We ran DFT (PBE) on MoTiC$_2$ (R-3m, rhombohedral) (-1.2% uniaxial strain along [0001]) and found that its calculated bandgap energy is 0.00 eV.

We ran GW (G0W0@LDA) on HfPtS4 (P2/m) (+0.8% biaxial strain in the (001) plane) and found that its calculated bandgap energy is 1.32 eV.

We ran DFT (PBEsol) on ScLuSi$_2$O$_7$ (C2, monoclinic) (+3.6% shear strain between [010] and [001]) and found that its calculated bandgap energy is 4.74 eV.

When ZrHf$_2$S$_3$Se$_3$ (P3m1, trigonal) (-0.75% biaxial strain in the (0001) plane) is calculated with DFT (LDA) (remark: doubtful: the gap is so narrow that the bands may be crossed or inverted), the calculated bandgap energy is 0.03 eV.

We ran GW (G0W0@PBEsol) on PbSnO3 (Amm2) (-3% uniaxial strain along [001]) and found that its calculated bandgap energy is 2.25 eV. Experiment gives unstrained PbSnO3 (Fd-3m) a band gap of 2.8 eV (powder, UV-vis diffuse reflectance).

We ran GW (G0W0@PBE) on cubic lanthanum aluminate (+2.4% biaxial strain in the (111) plane) and found that its calculated bandgap energy is 4.62 eV. Measurements on unstrained LaAlO3 (rhombohedral perovskite, R-3c) find a band gap of 5.5 eV (single crystal, 300 K, VUV optical absorption).

We ran DFT (PBEsol) on Zn$_3$CdSe$_2$Te$_2$ (Pm, monoclinic) (at 1 GPa) and found that its calculated bandgap energy is 0.61 eV.

We ran DFT (LDA) on NbBa$_2$ScO$_6$ (P4/mmm, tetragonal) (+1.5% biaxial strain in the (001) plane) and found that its calculated bandgap energy is 0.43 eV.

We ran DFT (LDA) on Ga$_8$P$_3$As$_5$ (P2, monoclinic) (-1.5% uniaxial strain along [100]) and found that its calculated bandgap energy is 0.87 eV.

When KYF4 (R-3m) is calculated with HSE06@PBE, the calculated bandgap energy is 9.44 eV.

We ran TPSS on L12 Ag$_3$Mg (+1.5% biaxial strain in the (001) plane) and found that its calculated bandgap energy is 0.00 eV.

We ran r2SCANh on GeSb2Te4 (R3m) (remark: doubtful: the step to a band edge, which was taken from another method's bands, may not hold here) and found that its calculated bandgap energy is 0.33 eV.

We ran DFT (r2SCAN) on LiAsF$_6$ (lithium hexafluoroarsenate) (R-3, rhombohedral) (-1.6% biaxial strain in the (0001) plane) and found that its calculated bandgap energy is 6.55 eV.

When marcasite-type FeSe2 (Pnnm) (-1% biaxial strain in the (010) plane) is calculated with B3LYP, the calculated bandgap energy is 1.94 eV. When unstrained FeSe2 (orthorhombic, Pnnm) is measured, the band gap is 1.0 eV.

We ran revTPSS on As$_2$TaNbO$_8$ (Pm, monoclinic) and found that its calculated bandgap energy is 1.99 eV.

We ran TASK on cubic perovskite cesium magnesium fluoride (+1.6% biaxial strain in the (001) plane) and found that its calculated bandgap energy is 10.64 eV.

When V3S4 (C2/m) (spins ferromagnetic) is calculated with r2SCAN+rVV10, the calculated bandgap energy is 0.00 eV.

When PbHgSeTe (P3m1) is calculated with hybrid DFT (HSE06), the calculated bandgap energy is 0.41 eV.

When Cd$_2$SSe (P6$_3$mc, hexagonal) is calculated with DFT (PBE), the calculated bandgap energy is 0.63 eV.

When a 2D slab of CuTe$_2$Br is calculated with DFT (PBEsol), the calculated bandgap energy is 0.94 eV.

We ran DFT (PBEsol) on NbBi$_2$Y$_4$SbO$_{14}$ (C2/m, monoclinic) and found that its calculated bandgap energy is 2.06 eV.

When NbTaTiC$_3$ (I4mm, tetragonal) is calculated with DFT (r2SCAN), the calculated bandgap energy is 0.00 eV.

When VTiO$_4$ (Cmmm, orthorhombic) (on the lattice of TiNbO4) is calculated with PBE+rVV10L, the calculated bandgap energy is 0.00 eV.

We ran PBEsol+D3 on HgCdPCl (Pmm2, orthorhombic) (+2.4% biaxial strain in the (010) plane, other dimensions held) and found that its calculated bandgap energy is 0.92 eV.